crystal  space group  system  method  remark  highest Γ-point phonon frequency [cm^-1]  lab value
rock-salt InN  Fm-3m, No. 225  -  r²SCAN+rVV10  without LO-TO splitting  297  InN (F-43m): highest zone-centre phonon 457 cm⁻¹ (film, Raman scattering)
RuZrHfPb<sub>3</sub>O<sub>9</sub>  P3m1, No. 156  -  MACE-MPA-0 (machine-learned potential)  without LO-TO splitting  735  -
ordered Ga<sub>0.25</sub>Al<sub>0.75</sub>N  Pm, No. 6  -2% equibiaxial strain in (010)  PBEsol  without LO-TO splitting  746  -
vacancy-ordered double perovskite Cs<sub>2</sub>TeCl<sub>6</sub>  -  [110] axis strained by -1.5%, remaining dimensions unchanged  PBEsol  without LO-TO splitting  279  unstrained Cs2TeCl6 (Fm-3m): highest zone-centre phonon 286 cm⁻¹ (powder, Raman)
LiCsTeO<sub>4</sub>  I-4, No. 82  -  PBE  without LO-TO splitting  770  -
Al3PAs2  I-4m2  +2.4% uniaxial strain along [001]  PBE  without LO-TO splitting  416  -
VRbCl<sub>3</sub>  P6<sub>3</sub>/mmc, No. 194  +2.25% equibiaxial strain in (0001)  MACE-MPA-0 (machine-learned potential)  without LO-TO splitting  252  -
Sn<sub>3</sub>Se<sub>2</sub>Te  P-3m1, No. 164  -1.5% equibiaxial strain in (0001)  PBEsol  without LO-TO splitting  155  -